Computed values

hexagonal InGaO$_3$, at 9 GPa
functional: DFT (LDA)
V/N: 11 Å^3/atom
measured: InGaO3 (P63/mmc) at ambient pressure: volume 11.42 Å³/atom (diffraction)

BaMg$_2$Sb$_2$ [P-3m1]
functional: AM05
V/N: 32 Å^3/atom
measured: volume 31.92 Å³/atom (diffraction)

zincblende boron nitride, at 2 GPa
functional: DFT-PBE
V/N: 6 Å^3/atom
measured: BN (F-43m) at ambient pressure: volume 5.91 Å³/atom (diffraction)

LiPt [P-6m2]
functional: DFT-PBE
V/N: 14 Å^3/atom
measured: volume 13.62 Å³/atom (diffraction)

wurtzite GeC [P63mc], at 4.5 GPa
functional: TPSS
V/N: 12 Å^3/atom

zinc oxide (ZnO)
functional: DFT-PBE
V/N: 12 Å^3/atom
measured: volume 11.80 Å³/atom (diffraction)

niobium (Nb), at 1.5 GPa
functional: DFT-PBEsol
V/N: 17 Å^3/atom
measured: Nb (Im-3m) at ambient pressure: volume 18.56 Å³/atom (diffraction)

Sr2ZnN2 [I4/mmm]
functional: MACE-MPA-0 (machine-learned potential)
V/N: 19 Å^3/atom
measured: volume 19.24 Å³/atom (diffraction)